Calculated properties

## caesium carbonate (Cs2CO3) (space group P21/c)
revTPSS results
E_f: -1.7 eV per atom
experiment: formation enthalpy = -1.9687 eV/atom (298 K)

## CdCl2 (space group R-3m)
HSE06+D3 results
remark: the highest polar mode's
long-wavelength transverse optical (TO) phonon frequency: 205 cm⁻¹

## monoclinic sodium aluminum fluoride
optB86b-vdW results
lattice constant a: 5.407 Å
cell length b: 5.632 Å
length of lattice vector c: 9.454 Å
angle β between lattice vectors a and c: 124.60 °
experiment: a = 5.414 Å (monoclinic alpha phase, 295 K, P21/n setting, diffraction, on the paper's own axes)

## GdPdBi (space group F-43m)
PBE results
E_f: -0.9 eV per atom

## CaZn2P2 (space group P-3m1)
HSE06 results
cell volume per atom: 19 Å3/atom
experiment: volume = 19.31 Å³/atom (diffraction)

## urania (UO2) (space group Fm-3m)
optB86b-vdW results
elastic tensor component C33: 386 GPa
elastic tensor component C44: 75.0 GPa
elastic tensor component C66: 75.0 GPa
experiment: C44 = 64.1 GPa (single crystal, 300 K)

## orthorhombic Y-123
LDA results
magnetic moment per atom: 0.0 μB per atom

## LaAu (space group Pnma)
MACE-MPA-0 (a learned potential that was trained on PBE), at its own relaxed structure and not DFT's results
E_f: -0.8 eV per atom

## CoGa2O4 (space group Imma)
B3LYP results
local spin moment on Co: 2.58 μB

## B33 ZrNi (space group Cmcm)
RPBE results
E_f: -0.5 eV per atom
experiment: formation enthalpy = -0.523 eV per atom (give or take 0.016, by direct synthesis calorimetry)

## alpha-zirconium
r2SCAN results
lattice constant a: 3.246 Å
length of lattice vector c: 5.153 Å
experiment: a = 3.23, c = 5.14 Å (α)

## spinel disodium tungstate
r2SCAN+rVV10 results
lattice constant a: 9.035 Å
experiment: a = 9.13 Å (298 K, time-of-flight neutron powder diffraction)

## rock-salt PbSe (space group Fm-3m)
r2SCAN+rVV10 results
static k value: 198
experiment: static permittivity = 210 (298 K)

## tin tetrafluoride (SnF4) (space group I4/mmm)
r2SCAN, corrected for spin-orbit coupling results
calculated minimum direct band gap: 4.40 eV

## YNiSi3 (space group Cmmm)
MS2 results
cell volume per atom: 16 Å3/atom
experiment: YNiSi3 (Amm2): volume = 16.59 Å³/atom (diffraction)

## hydroxyl topaz (Al2SiO4(OH)2) (space group Pnma)
rev-vdW-DF2 results
bulk modulus B0: 154 GPa